Calculated properties

formula & symmetry & system & method & remark & calculated band gap [eV] & measured \\
\hline
VNbCSi & R3m & -1% biaxial strain in the (0001) plane & r²SCAN & - & 0.0 & - \\
GaAlN$_2$ & R-3m, rhombohedral & -2% biaxial strain in the (0001) plane & revPBE+D3 & - & 2.4 & - \\
BaCaZr2O6 & P4/mmm & - & HSE06@PBE & - & 5.1 & - \\
4H-CdI2 & P63mc & - & PBE+D3 & - & 2.2 & band gap = 3.47 eV (an indirect gap, at an unstated temperature, from the absorption edge) \\
Hf$_2$ZrC$_2$N & P3m1, trigonal & +2.4% biaxial strain in the (0001) plane & SCAN & - & 0.0 & - \\
monoclinic selenium & P2$_1$/c, monoclinic & -1.5% biaxial strain in the (001) plane & r²SCAN+D3(BJ) & - & 1.4 & unstrained Se (β, P21/c): band gap = 1.74 eV \\
zinc-blende GaAs & F-43m & +2% uniaxial strain along [111] & GGA-PBE & - & 0.0 & unstrained GaAs (zincblende, F-43m): band gap = 1.42 eV (300 K, spectroscopic ellipsometry) \\
La$_2$BiAlO$_6$ & R-3, rhombohedral & - & GGA-PBEsol & - & 2.0 & - \\
HfSnO$_4$ & Cmmm, orthorhombic & - & GW (G0W0 from PBEsol) & - & 3.7 & - \\
Cd$_2$SeS & P-4m2, tetragonal & - & GW (G0W0 from LDA) & - & 1.3 & - \\
alpha-boron & R-3m, rhombohedral & - & HSE & - & 2.0 & B (β-rhombohedral, R-3m): band gap = 1.56 eV (from band scheme based on experiment) \\
yttrium orthoaluminate & R-3c, rhombohedral & - & WC & - & 5.0 & - \\
ScAlN2 & P4/mmm & +2% uniaxial strain along [100] & B3LYP & - & 2.2 & - \\
InAlSe$_3$ & R-3c, rhombohedral & - & rSCAN & doubtful: so small a gap may close between the k-points & 0.1 & - \\
CoCuAl & I4mm, tetragonal & - & r²SCAN & - & 0.0 & - \\
1T-HfS2 & P-3m1 & -1% uniaxial strain along [1-100] & GW (G0W0 from PBEsol) & - & 1.6 & unstrained HfS2 (P-3m1): band gap = 2.0 eV (indirect) \\
Sn$_2$N$_2$S & Immm, orthorhombic & - & r²SCAN & - & 0.4 & - \\
Ge3SiO8 & C2/m & - & HSE06@PBE & - & 4.2 & - \\
Pb$_2$FeNbO$_6$ & Pmm2, orthorhombic & spins alternating (010) planes & B3LYP & - & 2.9 & PbFe0.5Nb0.5O3 (perovskite, Cm): band gap = 2.55 eV (powder, UV-Vis spectroscopy) \\
Ga2AlN3 & Imm2 & - & HSE06@PBE & - & 3.8 & Ga2AlN3 (alloy, P63mc): band gap = 4.09 eV (film, photoluminescence peak) \\
InAlP$_2$ & P-4m2, tetragonal & +1% biaxial strain in the (001) plane & GW (G0W0 from PBE) & - & 2.0 & In0.5Al0.5P (zincblende random alloy, F-43m): smallest direct gap = 2.6 eV (film, low-temperature optical absorption) \\
NbMnC & Pnc2, orthorhombic & - & r²SCAN & - & 0.0 & - \\
ZrTiSn$_2$S$_8$ & - & free-standing 2D crystal, +2% biaxial strain in its plane & optB88-vdW & - & 0.2 & - \\
TiTaO$_4$ & Cmmm, orthorhombic & - & HSEsol & - & 0.0 & - \\
HfVTiO$_6$ & P3m1, trigonal & at 15 GPa & PBEsol+U & - & 0.0 & - \\
ZrGeSi2O8 & C2/m & - & GW (G0W0 from PBE) & - & 5.0 & - \\
Mn2CO & P-6m2 & - & WC & - & 0.0 & - \\
manganese metagermanate ilmenite & - & - & LDA & - & 1.1 & - \\
Ge$_2$PBr & - & free-standing 2D crystal & HSEsol & - & 1.6 & - \\
ScCdInO4 & R3m & - & GGA-PBEsol & - & 1.3 & - \\
In$_2$Al$_2$P$_3$As & Amm2, orthorhombic & on the lattice of Ga2Al2P3As & GGA-PBEsol & - & 0.9 & - \\
SiC & P3m1 & - & r²SCAN & - & 2.1 & SiC (6H, P63mc): band gap = 3.0 eV (300 K) \\